According to PBEsol, an ordered KCd$_{0.5}$Zn$_{0.5}$Bi(11-20) slab [P-6m2, #187] (thickness t = 9.6 Å) has a computed smallest direct gap of 0.629 eV.

At the rev-vdW-DF2 level, a rock salt ScN(001) slab (thickness t = 6.8 Å) shows a computed smallest direct gap of 0.160 eV. In the lab, bulk ScN (rock-salt, Fm-3m) shows a smallest direct gap of 2.1 eV.

According to HSE06, ScCu$_3$In$_2$O$_6$ [C2/m, #12] has a computed smallest direct gap of 2.424 eV.

According to PBE+D3, an ordered Hg$_{0.5}$Zn$_{0.5}$O(11-20) slab [P3m1, #156] (thickness t = 10.0 Å) has a computed smallest direct gap of 0.776 eV.

At the LAK level, a MgLiP(10-10) slab [P-62m, #189] (thickness t = 22.7 Å) shows a computed smallest direct gap of 1.286 eV.

According to HSE06+D3(BJ), a sheet of InTe [P-6m2, #187] (thickness 1 layer) has a computed smallest direct gap of 2.401 eV. Experimentally, InTe (P63/mmc) has a band gap of 2.1 eV (film, 1 layer, scanning tunnelling spectroscopy).

At the PBE0@PBE level, Ga5P4As [Cm] shows a computed smallest direct gap of 2.698 eV. Measurements on GaP0.8As0.2 (alloy, F-43m) find a smallest direct gap of 2.44 eV (polycrystal, 1e+17 carriers per cm³, 300 K, electroreflectance).

At the LDA level, an In$_2$GaAs$_3$(100) slab [I-4m2, #119] (thickness t = 8.3 Å) shows a computed smallest direct gap of 0.771 eV.

At the HSE06@PBE level, ordered ZnS$_{0.5}$Se$_{0.5}$ [P6$_3$mc, #186] shows a computed smallest direct gap of 2.402 eV.

According to LDA, the (100) surface of beta-Ga2O3 [C2/m] (17.9 Å film) has a computed smallest direct gap of 2.173 eV. In experiments on bulk Ga2O3 (β, C2/m), the smallest direct gap is 4.9 eV (ARPES).

At the LDA level, a sheet of SnPtS$_2$Se$_2$ [P2/m, #10] (thickness 1 layer) shows a computed smallest direct gap of 1.398 eV.

According to HSE03, the (110) surface of KBiS2 [P4/mmm] (17.8 Å film) (remark: doubtful: the step to a band edge, which was taken from another method's bands, may not hold here) has a computed smallest direct gap of 0.413 eV. When bulk KBiS2 (alloy, Fm-3m) is measured, the band gap is 1.23 eV (diffuse reflectance).

At the GLLB-SC level, Na$_2$TeO$_3$ [Pma2, #28] shows a computed smallest direct gap of 5.241 eV.

According to HSE06, a (111) film of SrF2 (about 10 Å thick, with H for the outermost F) has a computed smallest direct gap of 6.001 eV.

At the RPBE level, the (001) surface of wulfenite (PbMoO4) [I41/a] (6.2 Å film) shows a computed smallest direct gap of 3.201 eV.

According to GLLB-SC, a zinc blende SnC(110) slab (8.9-Å-thick slab passivated with hydrogen) has a computed smallest direct gap of 2.731 eV.

At the HSE06 level, a (001) film of InCl (about 9 Å thick, with silver in place of the outermost indium) shows a computed smallest direct gap of 2.961 eV.

At the HSE06@PBE level, double perovskite Ba$_2$YNbO$_6$ shows a computed smallest direct gap of 4.910 eV. As measured, it has a band gap of 3.8 eV (powder, diffuse reflectance).

At the HSE06@PBE level, a sheet of MoO$_3$-II [P2$_1$/m, #11] (2-layer stack) shows a computed smallest direct gap of 4.187 eV. In experiments on MoO3 (orthorhombic alpha-MoO3, Pnma), the smallest direct gap is 3.2 eV (nanostructure, diffuse reflectance spectroscopy).

At the HSE06@PBE level, ordered AlP$_{0.5}$Sb$_{0.5}$ [P3m1, #156] shows a computed smallest direct gap of 0.889 eV.

At the HSE06 level, a sheet of r-BN (thickness 1 layer) shows a computed smallest direct gap of 6.118 eV. When BN (hexagonal (h-BN), P63/mmc) is measured, the smallest direct gap is 6.45 eV (film, doped, 300 K, photocurrent excitation spectroscopy).

According to HSE06, an alpha-cristobalite SiO$_2$(100) slab [P4$_1$2$_1$2, #92] (thickness t = 10.1 Å) has a computed smallest direct gap of 3.955 eV. Experimentally, bulk SiO2 (P42/mnm) has an optical gap of 8.75 eV (single crystal, 290 K, optical absorption threshold).

According to HSE06@PBE, a (110) film of ZrSiO$_4$ (thickness ≈ 9 Å) has a computed smallest direct gap of 6.415 eV.

At the HSE06@PBE level, the (001) surface of HfO2 [Pbca] (5.0 Å film) shows a computed smallest direct gap of 4.985 eV. When bulk HfO2 (phase not stated) is measured, the smallest direct gap is 5.9 eV.